Calculated properties

Ba3Nb6Si4O26 [No. 157]
functional: r2SCAN meta-GGA
calculated Eg^dir: 3.35 eV

ZrTi(CN2)N2 [No. 156]
functional: HSE06 hybrid DFT
calculated Eg^dir: 3.02 eV

LiBC [P63/mmc]
functional: r²SCAN+rVV10
calculated Eg^dir: 1.60 eV

K3NbS4 [No. 217]
functional: HSE06 hybrid DFT
calculated Eg^dir: 3.12 eV

C2ON2 [No. 63]
functional: HSE06 hybrid DFT
calculated Eg^dir: 3.31 eV

BaSr4CaO6 [No. 12]
functional: HSE06 hybrid DFT
calculated Eg^dir: 4.43 eV
mass per unit volume: 5.02 g/cm3
energy above the convex hull of competing phases: 33 meV per atom

TlPt2Se3 [No. 164]
functional: HSE06 hybrid DFT
calculated Eg^dir: 0.86 eV

Mg2InTe2I3 [No. 156]
functional: HSE06 hybrid DFT
calculated Eg^dir: 1.94 eV

CsZnSb2 [No. 14]
functional: HSE06 hybrid DFT
calculated Eg^dir: 1.22 eV

LiBO2 [I-42d]
functional: HSE06 hybrid DFT
calculated Eg^dir: 9.29 eV
expt.: LiBO2 (P21/c): optical gap 7.56 eV (vacuum-UV transmission cutoff)

TlPbF3 [No. 161]
functional: HSE06 hybrid DFT
calculated Eg^dir: 5.02 eV
mass per unit volume: 7.41 g/cm3
energy above the convex hull of competing phases: 16 meV per atom

scandium trifluoride [No. 221]
functional: HSE06 hybrid DFT
calculated Eg^dir: 9.33 eV

MgGa2Te4 [I-42m]
functional: HSE06 hybrid DFT
calculated Eg^dir: 1.37 eV

LaPaO4 [No. 123]
functional: HSE06 hybrid DFT
calculated Eg^dir: 4.08 eV
calculated band gap with SOC: 3.85 eV

trisodium yttrium hexafluoride [No. 225]
functional: HSE06 hybrid DFT
calculated Eg^dir: 7.34 eV

InC2N3 [No. 2]
functional: HSE06 hybrid DFT
calculated Eg^dir: 2.73 eV

Sr2CoSeO6 [No. 225]
functional: HSE06 hybrid DFT
calculated Eg^dir: 2.51 eV

LiBeSb [No. 216]
functional: HSE06 hybrid DFT
calculated Eg^dir: 2.61 eV
mass per unit volume: 4.56 g/cm3

NbI2Cl3 [Pmmn]
functional: rev-vdW-DF2
calculated Eg^dir: 1.57 eV

Ba2BiInO6 [No. 225]
functional: HSE06 hybrid DFT
calculated Eg^dir: 0.69 eV

Li3BiTe3 [R3c]
functional: HSE06 hybrid DFT
calculated Eg^dir: 2.34 eV

CsHgI2Br [Pmm2]
functional: HSE06 hybrid DFT
calculated Eg^dir: 2.51 eV

NaAsS2 [No. 9]
functional: HSE06 hybrid DFT
calculated Eg^dir: 2.19 eV
expt.: NaAsS2 (P21/c): band gap 2.23 eV

CsSrF3 [Pm-3m]
functional: HSE06 hybrid DFT
calculated Eg^dir: 8.39 eV